Computed values

Crystal & Symmetry & Case & Functional & Remark & Result & measured \\
\hline
La2NiO4 & Fmmm & - & r2SCAN & - & lattice constant a 5.476 Å; lattice constant b 5.478 Å; lattice constant c 12.49 Å; density 7.099 g/cm³; mean distance to the nearest neighbour 2.129 Å & density 7.02 g/cm³ (powder, 298 K, from literature cell parameters, X-ray density) \\
ordered Zr$_{0.5}$Ti$_{0.5}$O$_{2}$ & Pmn2$_{1}$, No. 31 & uniaxial strain ε = +2% along [100] & PBE & - & lattice constant a 4.008 Å; lattice constant b 6.310 Å; lattice constant c 9.198 Å; density 2.899 g/cm³; mean distance to the nearest neighbour 1.900 Å; shortest distance from Zr to its first shell of neighbours 1.979 Å & unstrained Zr0.5Ti0.5O2 (orthorhombic, Pbcn): density 5.15 g/cm³ (theoretical density from unit cell) \\
Si$_{2}$GeN$_{4}$ & P2$_{1}$/m, No. 11 & - & PBEsol & - & lattice constant a 7.742 Å; lattice constant b 2.965 Å; lattice constant c 7.772 Å; density 3.959 g/cm³; mean distance to the nearest neighbour 1.749 Å; β of the conventional cell 119.6 ° & - \\
ordered Cd$_{0.2}$Zn$_{0.8}$S$_{0.8}$Se$_{0.2}$ & R3m, No. 160 & uniaxial strain ε = -3.6% along [11$\bar{2}$0] & PBEsol & - & lattice constant a 3.893 Å; lattice constant c 48.35 Å; density 4.684 g/cm³; mean distance to the nearest neighbour 2.341 Å; shortest distance from Zn to its first shell of neighbours 2.306 Å; longest distance from Zn to its first shell of neighbours 2.432 Å & - \\
hexagonal WO$_{3}$ & P6/mmm, No. 191 & - & PBE & - & lattice constant a 7.459 Å; lattice constant c 3.834 Å; density 6.251 g/cm³; mean distance to the nearest neighbour 1.919 Å; shortest distance from O to its first shell of neighbours 1.917 Å; longest distance from O to its first shell of neighbours 1.920 Å & a = 7.298, c = 3.899 Å (diffraction); WO3 (P21/c): density 7.16 g/cm³ (crystalline, approximate) \\
ordered Sn$_{0.2}$Si$_{0.8}$C & P3m1, No. 156 & at 6 gigapascals & PBE & - & lattice constant a 3.160 Å; lattice constant c 13.02 Å; density 4.294 g/cm³; mean distance to the nearest neighbour 1.891 Å; shortest distance from Si to its first shell of neighbours 1.838 Å; longest distance from Si to its first shell of neighbours 1.925 Å & - \\
Heusler MnRh2Sn & Fm-3m & - & PBE & - & lattice constant a 6.293 Å; density 10.11 g/cm³; mean distance to the nearest neighbour 2.725 Å & a = 6.252 Å (L21, 298 K) \\
ordered MoS$_{0.5}$SeTe$_{0.5}$ & P3m1, No. 156 & +1.5% isotropic strain within the (0001) plane & PBE+D3(BJ) & - & lattice constant a 3.348 Å; lattice constant c 12.71 Å; density 6.859 g/cm³; mean distance to the nearest neighbour 2.532 Å; shortest distance from S to its first shell of neighbours 2.425 Å; longest distance from S to its first shell of neighbours 2.425 Å & - \\
NaCrSe$_{2}$ & C2/m, No. 12 & - & PBE & not the ground state & lattice constant a 6.458 Å; lattice constant b 3.773 Å; lattice constant c 7.246 Å; density 4.599 g/cm³; mean distance to the nearest neighbour 2.675 Å; β of the conventional cell 107.7 ° & - \\
ordered LuIn$_{1.5}$Ga$_{1.5}$ & Pmm2, No. 25 & - & PBE & - & lattice constant a 4.386 Å; lattice constant b 6.236 Å; lattice constant c 6.328 Å; density 8.669 g/cm³; mean distance to the nearest neighbour 3.027 Å & - \\
RuNbO$_{4}$ & Cmmm, No. 65 & - & PBEsol & - & lattice constant a 6.497 Å; lattice constant b 6.598 Å; lattice constant c 3.092 Å; density 6.464 g/cm³; mean distance to the nearest neighbour 1.997 Å; shortest distance from Nb to its first shell of neighbours 1.994 Å & - \\
FeMnPdNi & Pmmm & -1% uniaxial strain along [010] & PBE & - & lattice constant a 3.657 Å; lattice constant b 3.750 Å; lattice constant c 3.822 Å; density 8.742 g/cm³; mean distance to the nearest neighbour 2.619 Å; shortest distance from Mn to its first shell of neighbours 2.619 Å & - \\
rock-salt TlBr & Fm-3m & - & PBEsol & - & lattice constant a 6.559 Å; density 6.691 g/cm³; mean distance to the nearest neighbour 3.280 Å; shortest distance from Tl to its first shell of neighbours 3.280 Å; longest distance from Tl to its first shell of neighbours 3.280 Å & TlBr (Fm-3m): a = 6.56 Å (film); TlBr (Pm-3m): density 7.5 g/cm³ (298 K) \\
Ge$_{2}$Sb$_{2}$Se$_{2}$Te$_{3}$ & Cm, No. 8 & +1.5% isotropic strain within the (100) plane & PBEsol & - & lattice constant a 13.20 Å; lattice constant b 5.926 Å; lattice constant c 9.414 Å; density 5.980 g/cm³; mean distance to the nearest neighbour 2.749 Å; shortest distance from Se to its first shell of neighbours 2.523 Å & - \\
ThAu & Cmcm, No. 63 & - & r2SCAN & - & lattice constant a 3.867 Å; lattice constant b 11.78 Å; lattice constant c 4.583 Å; density 13.65 g/cm³; mean distance to the nearest neighbour 3.019 Å; shortest distance from Au to its first shell of neighbours 2.925 Å & - \\
HfVO$_{4}$ & P2$_{1}$/c, No. 14 & uniaxial strain ε = +0.8% along [010] & PBEsol & - & lattice constant a 5.499 Å; lattice constant b 4.729 Å; lattice constant c 5.519 Å; density 7.388 g/cm³; mean distance to the nearest neighbour 1.937 Å; shortest distance from O to its first shell of neighbours 1.902 Å & - \\
ordered BaZr$_{0.5}$Ti$_{0.5}$O$_{3}$ & P4/mmm, No. 123 & uniaxial strain ε = +0.75% along [110] & PBEsol & - & lattice constant a 4.111 Å; lattice constant c 8.117 Å; density 6.171 g/cm³; mean distance to the nearest neighbour 2.174 Å; shortest distance from Ba to its first shell of neighbours 2.829 Å; longest distance from Ba to its first shell of neighbours 2.949 Å & - \\
ordered Sn$_{0.125}$Ge$_{0.625}$Si$_{0.25}$ & P3m1, No. 156 & - & PBE & - & lattice constant a 4.083 Å; lattice constant c 13.47 Å; density 4.595 g/cm³; mean distance to the nearest neighbour 2.470 Å & - \\
Au3AgIn & P3m1 & +2% biaxial strain in the (0001) plane & LDA & - & lattice constant a 4.565 Å; lattice constant c 5.464 Å; density 13.70 g/cm³; mean distance to the nearest neighbour 2.698 Å; shortest distance from Au to its first shell of neighbours 2.664 Å; longest distance from Au to its first shell of neighbours 3.183 Å & - \\
MoAlB MAB phase & - & - & r2SCAN & - & lattice constant a 3.206 Å; lattice constant b 13.97 Å; lattice constant c 3.100 Å; density 6.401 g/cm³; mean distance to the nearest neighbour 2.157 Å; shortest distance from Al to its first shell of neighbours 2.305 Å & a = 3.212, b = 13.985, c = 3.102 Å (diffraction, on the paper's own axes), density 6.373 g/cm³ \\
ordered Ge$_{0.25}$Si$_{0.75}$O$_{2}$ & P3, No. 143 & - & PBEsol & - & lattice constant a 5.067 Å; lattice constant c 8.810 Å; density 2.415 g/cm³; mean distance to the nearest neighbour 1.636 Å & - \\
BaNCTeCl & P2$_{1}$/m, No. 11 & +2.4% isotropic strain within the (100) plane & PBE & - & lattice constant a 5.963 Å; lattice constant b 4.768 Å; lattice constant c 10.50 Å; density 3.688 g/cm³; mean distance to the nearest neighbour 2.098 Å; shortest distance from C to its first shell of neighbours 1.184 Å & - \\
Sc3In2AlN6 & C2/m & -0.8% biaxial strain in the (001) plane & PBEsol & - & lattice constant a 10.45 Å; lattice constant b 3.148 Å; lattice constant c 8.934 Å; density 5.931 g/cm³; mean distance to the nearest neighbour 2.178 Å; shortest distance from N to its first shell of neighbours 2.113 Å & - \\
LiCaAlP$_{2}$ & Pmmm, No. 47 & - & PBE & - & lattice constant a 3.902 Å; lattice constant b 5.075 Å; lattice constant c 5.980 Å; density 1.906 g/cm³; mean distance to the nearest neighbour 2.553 Å & - \\